First-principles data

PBEsol predicts that AuInGa₂ in No. 123 has a volume of 19.3 Å^3/atom. HSE06 gives Ni₃Sn₄ in No. 12 a volume of 17.6 Å^3/atom. As measured, Ni3Sn4 (C2/m) has a volume of 17.86 Å³/atom (diffraction). HSE06 predicts that Ge₂Si₇C in No. 160 has a volume of 18.6 Å^3/atom. MACE-MPA-0 (machine-learned potential) gives Li₃Ag₃In₂Al₄Se₁₂ in No. 82 a volume of 25.7 Å^3/atom. LDA gives LaPtAsO6 in P312 a volume of 12.5 Å^3/atom. LDA gives PbGe9Si2 in P3m1 a volume of 23.3 Å^3/atom. TM gives CdTaN₂ in No. 141 a volume of 11.9 Å^3/atom. HISS predicts that OsGa in No. 221 has a volume of 13.5 Å^3/atom. MACE-MPA-0 (machine-learned potential) gives ScPtPd₂ in No. 123 (at 10 GPa) a volume of 15.4 Å^3/atom. HISS+SOC gives CuNiAgIn2 in Cm a volume of 17.5 Å^3/atom. r2SCAN gives Pd₅Cd in No. 65 a volume of 15.5 Å^3/atom. SevenNet-l3i5 (machine-learned potential) gives Mg₃HgO₄ in No. 65 a volume of 11.2 Å^3/atom. r2SCAN+rVV10+SOC gives B₄NP₂As in No. 25 a volume of 10.6 Å^3/atom. r2SCAN predicts that YLuCu2Te4 in P2/m has a volume of 27.8 Å^3/atom. HSE06 predicts that YLuNb₂O₈ in No. 5 has a volume of 12.1 Å^3/atom. SevenNet-l3i5 (machine-learned potential) predicts that Zr₃PbO₈ in No. 121 has a volume of 12.1 Å^3/atom. HSE06 gives PbSi₃C₃Sn in No. 6 (-1% biaxial strain in the (001) plane) a volume of 15.3 Å^3/atom. HSE06 predicts that ZrV₂Al₂ in No. 127 has a volume of 15.9 Å^3/atom. B1WC predicts that KNaRbIrH₆ in No. 216 has a volume of 14.3 Å^3/atom. PBEsol gives In₃AsS₃ in No. 8 (+3% uniaxial strain along [001]) a volume of 28.0 Å^3/atom. HISS predicts that RuGaGe in No. 216 has a volume of 16.3 Å^3/atom. r2SCAN+SOC predicts that GeSiC in No. 156 (at 9 GPa) has a volume of 13.2 Å^3/atom. PBEsol gives Cs2ZnO2 in I4/mmm a volume of 26.1 Å^3/atom. PET-MAD-S 1.6 (machine-learned potential) predicts that Y3Hf2ZrP6 in C2/m has a volume of 20.2 Å^3/atom.